Computed values

Ga₄Si₂TeSe (No. 82) by GLLB-SC → direction-averaged hole mass mh (harmonic mean) 0.190 m_0
Pd₇Au intermetallic (No. 225), Ni substituting for Pd (NiPd) (next to 2 Au and 10 Pd), 1/28 substitution by HSEsol → density of states within about 0.4 eV of the Fermi energy 0.599 states/eV per atom, spin polarization around the Fermi energy -68.70 %, maximum local spin moment 1.452 μ_B
Nb₅AlSn₂ intermetallic (No. 15) by HISS (remark: doubtful: the cells may differ in a second way, such as a distortion that only some of them made, so their differences needn't come from the stated change) → density of states within about 0.4 eV of the Fermi energy 0.415 states/eV per atom
TiCu₂ intermetallic (No. 191), (10-10) face, film thickness 3.6 Å by r²SCAN+D3(BJ)-ATM → density of states within about 0.2 eV of the Fermi energy 1.331 states/eV per atom
osmium thallium chloride OsTlCl₆ (No. 166) by HISS → calculated widest DOS gap near the Fermi level EF 2.694 eV, calculated E_LUMO − E_HOMO 2.694 eV, maximum local spin moment 2.037 μ_B
titanium tungsten nitride TiWN₂ (No. 156), (11-20) face, film thickness 7.6 Å by r2SCAN → γ_surf 1.24 J m-2
orthorhombic SrNbO₃ by PBEsol → volume per atom 12.9 Å³ per atom [measured: volume = 13.07 Å³/atom (diffraction)]
HfPdSi (P21/m), (010) surface, 5.8 Å film by HSE06 → work function Φ 4.39 eV
VOF (P41212), (001) surface, 4.6 Å film by r2SCAN (remark: doubtful: the gap is so narrow that the bands may be crossed or inverted) → calculated bandgap 0.14 eV
ZrSn4S7Se3 (P3m1), I substituting for Se (site 1 of 3), 1 in 9 by r2SCAN (remark: doubtful) → cell spin magnetic moment 0.341 μ_B, maximum local spin moment 0.032 μ_B
Ti₆Ir₇Al₁₆ intermetallic (No. 225) by HISS+SOC (remark: doubtful) → density of states within about 0.4 eV of the Fermi energy 0.405 states/eV per atom
Fe₁₆CoPt₁₁Ni₄ intermetallic (No. 8) by WC → density of states within about 0.4 eV of the Fermi energy 0.779 states/eV per atom, spin polarization around the Fermi energy -47.18 %, maximum local spin moment 2.943 μ_B